At the r²SCAN level, δ′-NbN in P63/mmc shows a total density of states (TDOS) at EF of 0.178 states/eV per atom and an average Fermi velocity of 4.712 10⁵ m/s. In the lab, InN (P63mc) shows a volume of 15.39 Å³/atom (diffraction). According to r²SCAN, B1 InN has a V/N of 13 Å3/atom. According to GGA-PBEsol, BaCrSb2 in No. 139 (-2.25% [001] uniaxial strain) has a mean lateral strain ε_lat of 0.862 %. At the GGA-PBE level, B2NP in No. 160 (+3% isotropic strain within the (0001) plane) shows a V/N of 9 Å3/atom. As measured, WO3 (hexagonal, P6/mmm) has a band gap of 2.74 eV (nanostructure, UV-vis diffuse reflectance). At the WC level, hexagonal WO3 in P6/mmm shows a theoretical band-gap energy of 0.5 eV. At the revPBE+D3(BJ)-ATM level, h-ScN in No. 194 (-3% [0001] uniaxial strain) shows an E_strained − E_unstrained of 14.09 meV per atom and a uniaxial normal stress (compression negative) of -12.02 GPa. Experiment gives SrTiO3 (Pm-3m) at ambient pressure a band gap of 3.2 eV (298 K). According to GW (G₀W₀@PBE), cubic SrTiO3 in No. 221 (under 8 GPa) has a theoretical band-gap energy of 3.3 eV. According to LAK, MnNi3Al2 in No. 139 (ordering with I4/mmm symmetry, 56% of pairs unlike) has an electronic DOS in a window of about ±0.4 eV centered on the Fermi energy of 0.501 states/eV per atom, a degree of spin polarisation around EF of -34.06 % and a largest atomic spin magnetic moment of 3.784 μB. According to GGA-PBEsol, Sc3InN4 in No. 139 (+1% isotropic strain within the (001) plane) has an E_strained − E_unstrained of 2.746 meV per atom and a mean in-plane normal stress in the tension-positive convention of 3.799 GPa. At the GGA-PBEsol level, AlBNP in P3m1 (-1% biaxial strain in the (0001) plane) shows an effective mass of electrons of 0.41 mₑ. At the GGA-PBE level, Hf3Zr2S10 in No. 12 shows a mh* (harmonic average over directions) of 0.672 mₑ. At the r²SCAN level, Fe4Co3 in No. 146 (under 10 GPa) shows a theoretical band-gap energy of 0.0 eV.